{"formula": "Pb3Fe2Lu12", "sg": "I4/mmm, #139", "xc": "PBE", "unit cell dimension a [angstrom]": 9.511, "cell parameter along the c axis [angstrom]": 9.815}
{"formula": "Cu", "sg": "Fm-3m", "xc": "r2SCAN", "mean atomic volume [A^3/atom]": 11.6, "observed": "volume 11.81 Å³/atom (diffraction)"}
{"formula": "MgRbF3", "sg": "Pm-3m, #221", "case": "in the CsMgF3 lattice", "xc": "TASK", "calculated band gap [eV]": 10.05}
{"formula": "LaYP2", "sg": "P4/mmm", "xc": "r2SCAN", "density [g/cm^3]": 4.718, "mean nearest-neighbour (NN) spacing [angstrom]": 2.939, "unit cell dimension a [angstrom]": 4.165, "cell parameter along the c axis [angstrom]": 5.878, "average of the 6 shortest interatomic distances from the P site [angstrom]": 2.943}
{"formula": "Ga4CoNd", "sg": "Cmcm, #63", "xc": "PBE", "unit cell dimension a [angstrom]": 4.173, "b [angstrom]": 15.92, "cell parameter along the c axis [angstrom]": 6.496}
{"formula": "CoRuSi2", "sg": "P2_1, #4", "case": "-4.5% biaxial strain parallel to (001)", "xc": "PBEsol", "unit cell dimension a [angstrom]": 4.355, "b [angstrom]": 4.356, "cell parameter along the c axis [angstrom]": 4.814, "density [g/cm^3]": 7.863, "mean nearest-neighbour (NN) spacing [angstrom]": 2.288, "minimum first-shell distance around Co [angstrom]": 2.289}
{"formula": "Cs2CuBiCl6", "sg": "Fm-3m", "case": "at 4 GPa", "xc": "PBE", "mean atomic volume [A^3/atom]": 27.2}
{"formula": "Pd3Au", "sg": "I4/mmm, #139", "xc": "MACE-MPA-0 (machine-learned potential)", "mean atomic volume [A^3/atom]": 16.2}
{"formula": "Sn2GeSe3", "sg": "P-3m1, #164", "case": "-0.75% biaxial strain parallel to (0001)", "xc": "HSE06", "remark": "doubtful: the step to a band edge, which was taken from another method's bands, may not hold here", "calculated band gap [eV]": 0.00}
{"formula": "ZrHfCaBaO6", "sg": "Pmmm, #47", "case": "in the BaPbHfZrO6 lattice", "xc": "PBE0", "calculated band gap [eV]": 5.70}
{"formula": "HgZnS2", "sg": "P3m1", "case": "at 2 GPa", "xc": "Stillinger-Weber (force field)", "mean atomic volume [A^3/atom]": 21.8}
{"formula": "Mo4Cr2NbHf", "sg": "P4/mmm, #123", "case": "+1% uniaxial strain parallel to [001]", "xc": "PET-OMat-S (machine-learned potential)", "strain energy per atom [meV atom⁻¹]": 1.178, "longitudinal stress in uniaxial tension (+) or compression (−) [GPa]": 2.371}